{"formula": "hexagonal Ru5Ta", "sg": "P-62m, No. 189", "xc": "DFT-PBEsol", "density of states within about 0.2 eV of the Fermi level [states/eV per atom]": 1.030}
{"formula": "rhombohedral AlCd2Zn3", "sg": "R-3m, No. 166", "case": "lattice fixed to that of Mg2Zn3Al", "xc": "vdW-DF-cx", "density of states within about 0.2 eV of the Fermi level [states/eV per atom]": 0.336}
{"formula": "orthorhombic Hf2Sn", "sg": "Cmmm, No. 65", "case": "(100) in-plane biaxial strain of +1%", "xc": "DFT-HSE06", "density of states within about 0.2 eV of the Fermi level [states/eV per atom]": 0.518, "energy relative to the unstrained cell [meV/atom]": 1.878, "mean in-plane stress, positive in tension [GPa]": 1.329}
{"formula": "Ti2TaAl3", "sg": "P-3m1", "xc": "DFT-r2SCAN", "density of states within about 0.2 eV of the Fermi level [states/eV per atom]": 0.590, "Drude plasma energy (mean over directions) [eV]": 3.562, "Drude plasma energy (in the basal plane) [eV]": 3.338, "Drude plasma energy (along c) [eV]": 3.972, "resistivity times mean free path, ρλ (mean over directions) [10⁻¹⁶ Ω m²]": 15.89, "resistivity times mean free path, ρλ (in the basal plane) [10⁻¹⁶ Ω m²]": 17.13}
{"formula": "cubic Ru2SiV", "sg": "Fm-3m, No. 225", "xc": "DFT-PBEsol", "remark": "not the ground state", "density of states within about 0.2 eV of the Fermi level [states/eV per atom]": 0.842, "mean Fermi velocity [10⁵ m/s]": 2.019, "spin polarisation near the Fermi level [%]": 70.26, "largest spin moment on one atom [μB]": 0.793}
{"formula": "trigonal Rh3SbZn2", "sg": "P-3m1, No. 164", "xc": "BEEF-vdW", "density of states within about 0.2 eV of the Fermi level [states/eV per atom]": 0.600}
{"formula": "In", "sg": "I4/mmm", "case": "-0.8% uniaxial strain along [110]", "lab value": "unstrained In (I4/mmm): plasma energy = 10.9 eV (unrestricted Drude plus two-Lorentz fit)", "xc": "optB86b-vdW", "density of states within about 0.2 eV of the Fermi level [states/eV per atom]": 0.436, "mean Fermi velocity [10⁵ m/s]": 15.28, "Drude plasma energy (mean over directions) [eV]": 10.26, "resistivity times mean free path, ρλ (mean over directions) [10⁻¹⁶ Ω m²]": 7.448}
{"formula": "rhombohedral NTi2", "sg": "R-3m, No. 166", "case": "at 8 GPa", "xc": "r2SCAN+SOC", "density of states within about 0.2 eV of the Fermi level [states/eV per atom]": 0.786, "mean Fermi velocity [10⁵ m/s]": 3.115}
{"formula": "TaP2", "sg": "P6/mmm", "xc": "DFT-r2SCAN", "density of states within about 0.2 eV of the Fermi level [states/eV per atom]": 0.600, "mean Fermi velocity [10⁵ m/s]": 6.903}
{"formula": "LaRh2P2", "sg": "I4/mmm", "xc": "DFT-HSE06", "density of states within about 0.2 eV of the Fermi level [states/eV per atom]": 0.504, "elastic constant C11 [GPa]": 259.4, "elastic constant C12 [GPa]": 131.6, "elastic constant C13 [GPa]": 81.97, "elastic constant C33 [GPa]": 107.3, "elastic constant C44 [GPa]": -34.76}
{"formula": "NbPd2Al", "sg": "P4/mmm", "case": "at 2 GPa", "xc": "DFT (LDA)", "density of states within about 0.2 eV of the Fermi level [states/eV per atom]": 0.589, "mean Fermi velocity [10⁵ m/s]": 4.730}
{"formula": "Ti3WRu2", "sg": "P4/mmm", "xc": "DFT-r2SCAN", "density of states within about 0.2 eV of the Fermi level [states/eV per atom]": 0.565, "Drude plasma energy (mean over directions) [eV]": 5.599, "Drude plasma energy (in the basal plane) [eV]": 6.001, "Drude plasma energy (along c) [eV]": 4.692, "resistivity times mean free path, ρλ (mean over directions) [10⁻¹⁶ Ω m²]": 9.609, "resistivity times mean free path, ρλ (in the basal plane) [10⁻¹⁶ Ω m²]": 8.242}
{"formula": "Sn3SiGe4", "sg": "Cm", "case": "-1.5% uniaxial strain along [001]", "xc": "AM05", "density of states within about 0.2 eV of the Fermi level [states/eV per atom]": 0.103}
{"formula": "monoclinic BGaP4Sc2", "sg": "Pm, No. 6", "xc": "DFT-PBEsol", "density of states within about 0.2 eV of the Fermi level [states/eV per atom]": 0.239, "shear modulus (Hill average) [GPa]": 46.08, "Young's modulus (Hill average) [GPa]": 117.0, "Poisson's ratio (Hill average)": 0.270, "longitudinal speed of sound in a polycrystal [km/s]": 6.300, "transverse speed of sound in a polycrystal [km/s]": 3.538}
{"formula": "orthorhombic B2FeRe", "sg": "Amm2, No. 38", "xc": "PBEsol+SOC", "density of states within about 0.2 eV of the Fermi level [states/eV per atom]": 0.639, "largest spin moment on one atom [μB]": 1.498, "largest orbital moment on one atom, in size [μB]": 0.040}
{"formula": "rhombohedral Au4CaSb2", "sg": "R-3m, No. 166", "xc": "N12-SX", "density of states within about 0.2 eV of the Fermi level [states/eV per atom]": 0.171}
{"formula": "hexagonal Ag3Cu2La", "sg": "P6/mmm, No. 191", "case": "lattice fixed to that of LaPt2Ag3", "xc": "HSE03+SOC", "density of states within about 0.2 eV of the Fermi level [states/eV per atom]": 0.474}
{"formula": "rhombohedral CTa2Te2", "sg": "R-3m, No. 166", "case": "lattice fixed to that of Ta2CSe2", "xc": "r2SCAN+D3(BJ)", "density of states within about 0.2 eV of the Fermi level [states/eV per atom]": 0.177}
{"formula": "orthorhombic InPdZr", "sg": "Cmcm, No. 63", "xc": "DFT-HSE06", "density of states within about 0.2 eV of the Fermi level [states/eV per atom]": 0.476}
{"formula": "orthorhombic Ga2W", "sg": "Cmcm, No. 63", "xc": "MS-B86bl", "density of states within about 0.2 eV of the Fermi level [states/eV per atom]": 0.249}
{"formula": "rhombohedral Ge5Nb4Sn", "sg": "R3m, No. 160", "xc": "DFT-r2SCAN", "density of states within about 0.2 eV of the Fermi level [states/eV per atom]": 0.778}
{"formula": "Ta5Cu", "sg": "P4/mmm", "xc": "BEEF-vdW", "density of states within about 0.2 eV of the Fermi level [states/eV per atom]": 1.105}
{"formula": "tetragonal HfNi2Si2", "sg": "I4/mmm, No. 139", "case": "at 15 GPa", "xc": "DFT-HSE06", "density of states within about 0.2 eV of the Fermi level [states/eV per atom]": 0.331}
{"formula": "tetragonal Fe4Pd5", "sg": "I4/mmm, No. 139", "xc": "DFT-PBEsol", "density of states within about 0.2 eV of the Fermi level [states/eV per atom]": 1.026, "spin polarisation near the Fermi level [%]": -62.21, "largest spin moment on one atom [μB]": 2.936}
{"formula": "Heusler Co2MnSn", "case": "uniaxial strain ε = -1.5% along [110]", "lab value": "unstrained Co2MnSn (L2_1, Fm-3m): ordered moment = 4 μB (for Mn)", "xc": "OFR2", "density of states within about 0.2 eV of the Fermi level [states/eV per atom]": 0.354, "mean Fermi velocity [10⁵ m/s]": 5.169, "spin polarisation near the Fermi level [%]": 70.19, "largest spin moment on one atom [μB]": 3.253}
{"formula": "cubic Al2BIr6", "sg": "Fm-3m, No. 225", "xc": "DFT-PBEsol", "density of states within about 0.2 eV of the Fermi level [states/eV per atom]": 0.566, "shear modulus (Hill average) [GPa]": 134.9, "Young's modulus (Hill average) [GPa]": 351.0, "elastic constant C11 [GPa]": 456.9, "elastic constant C12 [GPa]": 211.8, "elastic constant C44 [GPa]": 143.9}
{"formula": "tetragonal Er2InOSc", "sg": "P4/mmm, No. 123", "xc": "WC", "density of states within about 0.2 eV of the Fermi level [states/eV per atom]": 6.572, "spin polarisation near the Fermi level [%]": -94.89, "largest spin moment on one atom [μB]": 2.387}
{"formula": "rhombohedral Ba2GeMg3", "sg": "R-3m, No. 166", "xc": "DFT-HSE06", "density of states within about 0.2 eV of the Fermi level [states/eV per atom]": 0.536}
{"formula": "monoclinic Bi2In2Sn", "sg": "C2/m, No. 12", "xc": "optB86b-vdW", "remark": "doubtful", "density of states within about 0.2 eV of the Fermi level [states/eV per atom]": 0.447}
{"formula": "In2AsN", "sg": "P4/mmm", "case": "at 4 GPa", "xc": "TASK", "density of states within about 0.2 eV of the Fermi level [states/eV per atom]": 0.356, "mean Fermi velocity [10⁵ m/s]": 5.168}
{"formula": "tetragonal CaSrZn", "sg": "P4/nmm, No. 129", "xc": "DFT-PBEsol", "density of states within about 0.2 eV of the Fermi level [states/eV per atom]": 1.211, "shear modulus (Hill average) [GPa]": 8.63, "Young's modulus (Hill average) [GPa]": 23.01, "elastic constant C11 [GPa]": 29.04, "elastic constant C12 [GPa]": 21.86, "elastic constant C13 [GPa]": 16.58}
{"formula": "cubic CdInLaSr", "sg": "F-43m, No. 216", "xc": "r2SCAN-L", "density of states within about 0.2 eV of the Fermi level [states/eV per atom]": 0.625, "mean Fermi velocity [10⁵ m/s]": 3.731}